Computed values

AFQMC on the volume (with the RPA's size correction and r2SCAN's curve) gives BaSrZr2O6 in I-42m an equilibrium volume V0 from auxiliary-field QMC of 14.28 Å^3/atom and an AFQMC bulk modulus of 160 GPa.

DFT-r2SCAN gives Gd3Ni3Bi4 in I-43d a calculated density of 10.74 g/cm³, an energy relative to competing phases of 51 meV per atom, an E_coh per atom of 4.12 eV per atom and an electronic density of states at the Fermi level N(EF) of 0.66 per eV per atom.

PBEsol+DMFT at 600 K with a fixed double counting predicts that Mn2Ir in Pnma, no. 62 (double counting: fixed, kelvin: 600) has a DMFT magnetic-ion character of the band-edge states (lesser of the two edge values, 0 if there is no gap or a broad band defines it) of 0.0 %.

DFT-r2SCAN predicts that PbGeS3 in P21/c, no. 14 has a ΔEf of -0.54 eV per atom.

HSE06+D3 gives BaPbI2Cl2 in P-4m2, no. 115 a volume per atom of 36.7 Å^3/atom.

r2SCAN+rVV10 gives K2NiS2 in I4/mmm, no. 139 a largest atomic magnetic moment of 1.24 μ_B, a magnetization of 0.00 T and an energy of the lowest non-ferromagnetic order relative to the ferromagnetic state of -19 meV per magnetic atom.

DFT-r2SCAN gives ScHTe in P-6m2 a shear modulus of 57 GPa and a Young's modulus E of 138 GPa.

r2SCAN+rVV10 gives Mo2CdAs2 in R-3 a K0 of 78 GPa.

DFT-HSE06 gives Cs2CaTa2O7 in I4/mmm a calculated Eg (direct) of 4.24 eV.

DFT-r2SCAN predicts that Mg2AlTaO6 in R3, no. 146 has a magnetic moment per atom of 0.00 Bohr magnetons per atom.

r2SCAN+U, with Eu²⁺ and U = 5 eV gives europium fluorochloride in Pnma, no. 62 a lowest empty 4f level in r2SCAN+U of 13.2 eV and a r2SCAN+U energy of the highest occupied 4f state of 2.6 eV.

r2SCAN+rVV10 predicts that KAu3Po2 in P-3m1 has a K0 of 20 GPa.

DFT-PBEsol gives Cs2SrF4 in I4/mmm, no. 139 (compare: mixture) an Eg (PBEsol) of 5.75 eV.

DFT-HSE06 gives Cs2BiCuI6 in R3m a calculated energy gap of 2.39 eV.

optB86b-vdW predicts that BaRhSi in P4/nmm, no. 129 has a layer exfoliation energy of 38.0 meV Å⁻².

r2SCAN+rVV10 predicts that MnSnO2(OH)2 in Pc, no. 7 has a volume per atom of 10.5 Å^3/atom.

DFT-HSE06 gives Ba3Lu4O9 in R32, no. 155 a calculated energy gap of 4.77 eV. In the lab, Ba3Lu4O9 (R3) shows a band gap of 5.64 eV (powder, diffuse reflectance).

r2SCANh predicts that Ba2MgGe2O7 in P-421m, no. 113 has a volume per atom of 16.2 Å^3/atom.

DFT-r2SCAN gives BaCdS2 in Pnma, no. 62 a ΔEf of -1.62 eV per atom.

DFT-HSE06 predicts that RbPaSe3 in Pnma has a calculated energy gap of 2.25 eV.

HSEsol predicts that BaAl2TeSe3 in Aem2 has a calculated Eg (direct) of 3.41 eV and a calculated density of 4.45 g/cm³.

diffusion Monte Carlo on cohesion (with LDA's fixed nodes) predicts that Li2ZrBr4Cl2 in Cc, no. 9 has a diffusion Monte Carlo cohesive energy of 3.78 eV per atom.

DFT-PBEsol gives Rb2SmScTe4 in R-3m, no. 166 a ΔEf of -1.29 eV per atom.

G0W0 from r2SCAN (with r2SCAN's spin-orbit coupling added) gives BaGeTeO6 in P312, no. 149 a calculated G0W0+SOC direct band gap of 6.11 eV and a calculated ΔEg (direct minus fundamental, SOC-corrected G0W0) of 0.17 eV.